crystal  space group  case  theory  result  experiment
BP  Fm-3m  -  GGA-PBEsol  ΔH$_f$ 0.55 eV/atom  BP (F-43m): formation enthalpy -115.5 kJ/mol (298 K, fluorine combustion calorimetry)
c-boron nitride  -  +2% biaxial strain in the (001) plane  non-SCC DFTB (tight binding)  hole conductivity effective mass (directional harmonic mean) 0.640 m₀; total energy per atom referenced to zero strain 10.45 meV per atom; average of the two in-plane principal stresses (tension taken as positive) 12.63 GPa  -
L11 PtCu  -  at 10 GPa  r²SCAN  mean atomic volume 13.1 Å³ per atom  -
RuAlN2  P-4m2  -  GGA-PBEsol  bulk elastic modulus 228 GPa  -
SrHgO$_2$  R-3m  +0.75% biaxial strain in the (0001) plane  r²SCAN  calculated min. direct gap 3.300 eV  -
zinc-blende gallium(III) antimonide  -  +1.2% biaxial strain in the (001) plane  PBEsol on HSE06 bands + SOC  electron mobility averaged over all directions at 300 K 43970 cm2/V·s; average electron mobility in the strained plane at 300 K 42220 cm2/V·s; electron mobility perpendicular to the strained plane at 300 K 47460 cm2/V·s; orientation-averaged mobility of holes at 300 K 1997 cm2/V·s; μ$_h$ (strain-plane average, 300 K) 1408 cm2/V·s; hole mobility perpendicular to the strained plane at 300 K 3176 cm2/V·s  unstrained GaSb (F-43m): hole mobility 1000 cm²/(V s) (300 K, handbook's upper value for pure samples); unstrained GaSb (cubic, F-43m): electron mobility 4000 cm²/(V s) (300 K)
3R-copper(I) gallium oxide  -  +1.2% uniaxial strain along [0001]  GGA-PBEsol  conduction-band effective mass 0.46 m₀  -
Na4H3Cl  Pm-3m  -  AM05  conduction-band effective mass 0.48 m₀  -